Compound  Space group  Case  experiment  Functional  Remark  Result
rocksalt InAs  -  -0.8% biaxial strain parallel to (111)  -  SevenNet-l3i5 (machine-learned potential)  -  lowest optical phonon at the zone centre (negative if imaginary) 58.21 cm⁻¹
monoclinic Nb₃AsP₂  Cm  Cm ordering, 25% unlike pairs  -  PET-MAD-S 1.6 (machine-learned potential)  without LO-TO splitting  top optical phonon 377 cm-1
TiGe2  P6/mmm  -  TiGe2 (Fddd): volume = 15.97 Å³/atom (diffraction)  PET-OMat-S (machine-learned potential)  -  volume 16.5 Å³/atom
rhombohedral ZnSiN₂  R3m  +1.6% biaxial strain parallel to (0001)  -  HSE06@PBE  -  computed band gap 2.03 eV
orthorhombic Si₂GeO₆  C222  -1.6% biaxial strain parallel to (001)  -  GGA-PBEsol  -  longest distance from Ge to its first shell of neighbours 1.728 Å; strain normal to the (001) plane 1.964 %
trigonal ordered CuCl₀.₇₅Br₀.₂₅  P3m1  -  -  PET-MAD-S 1.6 (machine-learned potential)  -  volume 20.0 Å³/atom
trigonal LaYO₃  P3m1  -  -  SevenNet-0 (machine-learned potential)  -  elastic constant C11 194.4 GPa; elastic constant C12 133.4 GPa; elastic constant C13 79.68 GPa; elastic constant C33 146.0 GPa; elastic constant C44 54.48 GPa
orthorhombic LaTiNO₂  Pmma  under an applied pressure of 5 GPa  -  r²SCAN  -  lattice constant a 5.574 Å; lattice constant b 3.831 Å; lattice constant c 5.626 Å; density 6.435 g/cm³; mean distance to the nearest neighbour 2.071 Å; shortest distance from O to its first shell of neighbours 1.935 Å
monoclinic AgGaSSe  C2  C2 ordering  -  AM05  doubtful: it includes the strain energy of another functional's geometry  energy relative to the I212121 order 2.779 meV/atom
GeSi2  Cm  -0.75% uniaxial strain along [001]  -  GGA-PBE  doubtful  mean electron mass 0.29 m_e
orthorhombic Fe₂S₂O₉  Fdd2  -  -  PBE+U  -  energy of formation -1.09 eV/atom
monoclinic HfCl₄  P2/c  uniaxially strained by +0.5% along [001]  -  GLLB-SC  -  mean electron mass 2.52 m_e
rhombohedral Na₂HCl  R3̄m  -  -  LDA  -  elastic Debye temperature 355.8 K
monoclinic Pb₄Zn₂SeTe₅  Pm  -2.4% biaxial strain parallel to (010), zero out-of-plane strain  -  GGA-PBE  doubtful  mean electron mass 0.38 m_e
tetragonal Li₆BiAs  P4/mmm  -  -  LDA  -  bulk modulus 39 GPa
InCuO  Cmme  -  -  BLYP  -  energy of formation -0.62 eV/atom
wurtzite InN  P6₃mc  under an applied pressure of 3 GPa  InN (P63mc) at ambient pressure: band gap = 0.7 eV (300 K, direct)  HSE  -  computed band gap 0.82 eV
monoclinic Fe₂RhPtB₄  Pm  -  -  MACE-MPA-0 (machine-learned potential)  -  volume 9.3 Å³/atom
VZn2Al  P4/mmm  -2% biaxial strain in the (100) plane  -  GGA-PBE  without LO-TO splitting  top optical phonon 342 cm-1
TiAl  P-6m2  at 8 GPa  -  GGA-PBEsol  without LO-TO splitting  top optical phonon 377 cm-1
rocksalt ScN  Fm3̄m  -  volume = 11.46 Å³/atom (diffraction)  MACE-MPA-0 (machine-learned potential)  -  volume 11.5 Å³/atom
trigonal Ti₄V₂CN  P3̄m1  -  -  r²SCAN  -  density of states within about 0.2 eV of the Fermi level 1.050 states/eV per atom
triclinic SbAsNb₂O₈  P1  -  -  GGA-PBEsol  -  volume 12.9 Å³/atom
orthorhombic Mo₃Ru₅  Pmm2  +1.5% biaxial strain parallel to (001)  -  r²SCAN  -  volume 14.6 Å³/atom